First-principles data

Within MS2, rhombohedral CoRh (space group R-3m) (remark: doubtful: it includes the strain energy of another functional's geometry) is found to have a heat of formation of 0.1 eV/atom. Within revTPSS, SnReTe4 (space group P-6m2) (remark: doubtful: it includes the strain energy of another functional's geometry) is found to have a heat of formation of 0.1 eV/atom. Within PBEsol, tetragonal C2VZr (space group P4/nmm) is found to have a heat of formation of -0.5 eV/atom. Within r²SCAN, hexagonal MoReS4 (space group P-6m2) (remark: doubtful: it includes the strain energy of another functional's geometry) is found to have a heat of formation of -0.6 eV/atom. tetragonal Ni6PbSb (space group P4/mmm) was studied in r²SCAN (remark: doubtful: it includes the strain energy of another functional's geometry), where its heat of formation equals 0.0 eV/atom. tetragonal GeLa2MgO6 (space group P4/mmm) was studied in PBEsol, where its heat of formation equals -2.9 eV/atom. orthorhombic AsGa2InSb2 (space group Imm2) was studied in PBEsol, where its heat of formation equals -0.2 eV/atom. L12 MnZn3 (space group Pm-3m) (in the ferromagnetic phase) was studied in PBE, where its heat of formation equals 0.0 eV/atom. Within PBE+U, Mg2FeV2O8 (space group Cmce) is found to have a heat of formation of -2.5 eV/atom. Within PBE+D3(BJ), monoclinic Mo4SSe5Te2 (space group Pm) is found to have a heat of formation of -0.6 eV/atom. hexagonal GaN (space group P6_3/mmc) was studied in LDA, where its heat of formation equals -0.3 eV/atom. Measurements on GaN (P63mc) find a formation enthalpy of -130 kJ/mol (a quantity whose measured values have been debated). tetragonal AuInO2 (space group P4mm) was studied in rev-vdW-DF2, where its heat of formation equals -0.4 eV/atom. NaV2Cr3O8 (space group Cm) was studied in PBE+U, where its heat of formation equals -2.4 eV/atom. Within r²SCAN, rhombohedral CFLa2 (space group R-3m) (remark: doubtful: it includes the strain energy of another functional's geometry) is found to have a heat of formation of -1.7 eV/atom. Within r²SCAN, hexagonal Al2Ta (space group P6/mmm) (remark: doubtful: it includes the strain energy of another functional's geometry) is found to have a heat of formation of -0.2 eV/atom. Within SevenNet-l3i5 (machine-learned potential), Ba2RuPbO6 (space group P4/mmm) is found to have a heat of formation of -1.7 eV/atom. Heusler Ag2LiSn was studied in SevenNet-l3i5 (machine-learned potential), where its heat of formation equals -0.2 eV/atom. Within PBE, orthorhombic O6Si2Ti (space group C222) (remark: doubtful: it includes the strain energy of another functional's geometry) is found to have a heat of formation of -2.9 eV/atom. hexagonal GeMgS6Y2 (space group P-6m2) was studied in PBEsol, where its heat of formation equals -1.3 eV/atom. Within PBE, orthorhombic NbSi6Ta2 (space group C222) is found to have a heat of formation of -0.5 eV/atom. orthorhombic Nb3O8Ti (space group Immm) was studied in LDA, where its heat of formation equals -3.1 eV/atom. Within LDA, orthorhombic Al4NbTi (space group Amm2) (remark: doubtful: it includes the strain energy of another functional's geometry) is found to have a heat of formation of -0.3 eV/atom. rhombohedral AlGa6Sb7 (space group R3) was studied in BLYP (remark: doubtful: it includes the strain energy of another functional's geometry), where its heat of formation equals -0.2 eV/atom. Within PBE+D3(BJ), Al4SeS3 (space group P3m1) is found to have a heat of formation of -0.8 eV/atom. orthorhombic Nb2Ru9Ta (space group Cmmm) was studied in r²SCAN, where its heat of formation equals -0.2 eV/atom. Within PBE, orthorhombic GePdPt3Si (space group Pmma) is found to have a heat of formation of -0.4 eV/atom. L10 CoPt (space group P4/mmm) was studied in PET-OMat-S (machine-learned potential), where its heat of formation equals -0.1 eV/atom. Within PBEsol, tetragonal Cr2O3S3Y2 (space group P-4m2) is found to have a heat of formation of -1.8 eV/atom. Within LDA, tetragonal O6SnSr2Ti (space group I4/m) is found to have a heat of formation of -3.2 eV/atom. Within PBEsol, tetragonal Se2Sn3Te (space group I4/mmm) is found to have a heat of formation of -0.4 eV/atom. cubic AsS (space group Fm-3m) was studied in PBE, where its heat of formation equals 0.2 eV/atom. As measured, AsS (α, realgar, P21/c) has a formation enthalpy of -31.8 kJ/mol (298.15 K). Within PET-OMAD-S (machine-learned potential), orthorhombic AsBIn2P2 (space group Imm2) is found to have a heat of formation of -0.1 eV/atom.